Calculated properties

B1 zinc monoselenide by PW91 → ΔH$_{f}$ -0.42 eV per atom [measured: ZnSe (F-43m): formation enthalpy = -164 kJ/mol (experimental value from handbooks)]
TaNbMo$_{2}$ (P2/m, no. 10) by MACE-MPA-0 (machine-learned potential) → ΔH$_{f}$ -0.08 eV per atom
CuGaS2 (R-3m) by MACE-MPA-0 (machine-learned potential) → ΔH$_{f}$ -0.39 eV per atom
AlBNAs (R3m, no. 160) by DFT (LDA) (remark: doubtful: it includes the strain energy of another functional's geometry) → ΔH$_{f}$ -0.75 eV per atom
GaBP$_{2}$ (P-4m2, no. 115) by DFT-PBE → ΔH$_{f}$ -0.19 eV per atom
Al$_{3}$BN$_{4}$ (P-43m, no. 215) by PET-OMAD-S (machine-learned potential) → ΔH$_{f}$ -1.24 eV per atom
Nb$_{2}$VB$_{6}$ (R-3m, no. 166) by DFT-PBEsol → ΔH$_{f}$ -0.77 eV per atom
Cu3Ir (Pm-3m) by DFT-PBEsol → ΔH$_{f}$ 0.13 eV per atom
Zr$_{2}$NbB$_{6}$ (R-3m, no. 166) by DFT-PBE → ΔH$_{f}$ -0.93 eV per atom
InAl$_{2}$NAs$_{2}$ (I-4m2, no. 119) by DFT-PBEsol → ΔH$_{f}$ -0.35 eV per atom
Hf$_{3}$VN$_{4}$ (P4/mmm, no. 123) by DFT-PBEsol → ΔH$_{f}$ -1.72 eV per atom
BaCd$_{3}$O$_{4}$ (Pm-3m, no. 221) by DFT (LDA) → ΔH$_{f}$ -1.44 eV per atom